Simulation summary

L12 Cu3Au (Pm-3m) / HSEsol / lattice constant a 3.723 Å [expt.: a = 3.74 Å (ordered cubic)]
CoF$_2$ (P4$_2$/mnm) / revPBE+D3 (remark: D3 may have made this false) / lattice constant a 4.731 Å / lattice constant c 3.225 Å [expt.: a = 4.695, c = 3.18 Å (rutile)]
CsSCN (Pnma) / RPBE (remark: it relaxed far from the starting structure) / lattice constant a 8.632 Å / lattice constant b 7.603 Å / lattice constant c 9.051 Å [expt.: a = 7.978, b = 6.332, c = 8.332 Å (diffraction, on the paper's own axes)]
trirutile Ta$_2$MgO$_6$ / r²SCANh / lattice constant a 4.712 Å / lattice constant c 9.176 Å [expt.: a = 4.719, c = 9.2 Å (tri-rutile, powder, diffraction)]
trigonal Se / BLYP (remark: it relaxed far from the starting structure) / lattice constant a 9.008 Å / lattice constant c 5.066 Å [expt.: a = 4.36, c = 4.96 Å (γ)]
Pb$_3$Y$_5$ (P6$_3$/mcm) / PBE / lattice constant a 9.069 Å / lattice constant c 6.662 Å
Ca4Al6WO16 (I-43m) / RPBE / lattice constant a 9.544 Å [expt.: a = 9.29 Å (diffraction)]
Cr$_{23}$C$_6$ (Fm$\bar{3}$m) / PBEsol / lattice constant a 10.433 Å [expt.: a = 10.655 Å (complex fcc, D8_4 type)]